LuBiV₂O₈ (I4̄, tetragonal) by AM05 (remark: doubtful) → electron band mass 2.38 m0
RuFe2Ni (P4/mmm), (110) surface, 8.4 Å film by PBE → surface energy per unit area 2.02 J m⁻²
Co₄AgPd₃ (R3̄m, rhombohedral) by WC (remark: doubtful: it includes the strain energy of another functional's geometry) → formation enthalpy 0.23 eV atom⁻¹
In₃NAs₂ (P3m1, trigonal), (112̄0) surface plane, film thickness 8.1 Å by PBE → theoretical band gap 0.55 eV
InGaN2 (P3m1), neutral Ga-on-In antisite (site 3 of 3), 36-atom cell, from the pure elements by PBEsol → formation enthalpy -1.42 eV
AgCuAl (Imm2, orthorhombic), neutral antisite Al on the Cu sublattice, supercell size: 27 atoms, reference: pure elements by r2SCAN+D4 → formation enthalpy 0.48 eV
MoB₄ (Immm, orthorhombic), (1 1 0) surface plane, film thickness 12.6 Å by revPBE → workfunction 4.94 eV
Nb₄CN₄ (I4/m, tetragonal) by PET-OMat-S (machine-learned potential) → GH 109.2 GPa, VRH Young's modulus 281.4 GPa, second-order elastic constant C11 317.9 GPa, second-order elastic constant C12 97.31 GPa, second-order elastic constant C13 182.1 GPa, second-order elastic constant C33 573.1 GPa
alpha-PtO₂ (P3̄m1, trigonal), 2D form, 2 monolayers by LDA → cleavage energy 0.22 J m⁻²
RuS₂ (Pnnm, orthorhombic), (1 0 0) surface plane, film thickness 9.0 Å by PET-OMat-S+D3(BJ) (machine-learned potential) → surface energy per unit area 1.98 J m⁻²
KAlF₄ (I4̄m2, tetragonal) by PBE → atomic volume 16.6 Å³/atom; vs lab value: KAlF4 (P4/mbm): volume 13.04 Å³/atom (diffraction)
HfZrO₄ (P2₁/m, monoclinic), (0 1 0) surface plane, film thickness 7.2 Å by PBE → surface energy per unit area 0.91 J m⁻²
CuHFCl (R3m, rhombohedral), Pb substitutional on Cu, (0001) biaxial strain ε∥ = -1% (ordered-cell indexing), 1 of 8 sublattice sites by PBE+D3(BJ) (remark: doubtful: the moment doesn't fit the electron count, so bands are partly filled on this k-mesh) → total spin magnetic moment of the cell 0.778 μB, maximum spin magnetic moment on a single atom 0.121 μB
MgZnCd₂O₄ (Pm, monoclinic) by mBJ → electron band mass 0.35 m0
NaIO₂F₂ (Cmcm, orthorhombic), Hg substitutional on Na, 1-in-4 replacement by LDA (remark: doubtful: it includes the strain energy of another functional's geometry) → substitutional energy 4.88 eV
CuInS2 (P3m1), (11-20) surface, 5.9 Å film by SCAN → ionization potential 5.17 eV; vs lab value: CuInS2 (I-42d): ionisation energy 5.05 eV
In₃AlGa₂N₆ (C2/m, monoclinic) by PBE → volumetric mass density 7.381 g/cc, mean nearest-neighbor separation 2.172 Å, a-axis lattice constant 5.462 Å, cell length b 9.450 Å, unit-cell parameter c 5.498 Å, conventional-cell β 109.4 degrees
Mg₂SnSiN₄ (I4̄, tetragonal), C substitutional on N, 1-in-20 replacement by BLYP → total spin magnetic moment of the cell 1 μB, maximum spin magnetic moment on a single atom 0.547 μB
PbGe (F4̄3m, cubic), (1 1 0) surface plane, film thickness 4.6 Å by PBE → E_vac − E_CBM 4.00 eV
SrH₂ (Fm3̄m, cubic), (3 1 1) surface plane, film thickness 10.6 Å by PBE → surface energy per unit area 0.74 J m⁻²
SnGeS₄ (P2/m, monoclinic) by r2SCAN+D3(BJ) → electron band mass 0.50 m0
Ba₂Zr₇O₁₆ (R3̄, rhombohedral), Hf substitutional on Zr (6-fold site), 1-in-7 replacement by RPBE → theoretical width of the largest electronic gap close to EF 3.876 eV, theoretical energy separation between the highest filled and lowest empty states 3.876 eV
LaYO₃ (P3̄m1, trigonal), (112̄0) surface plane, film thickness 7.6 Å by PBEsol → surface energy per unit area 1.18 J m⁻²
wolframite NiWO₄, (0 0 1) surface plane, film thickness 9.9 Å by revPBE → maximum spin magnetic moment on a single atom 1.584 μB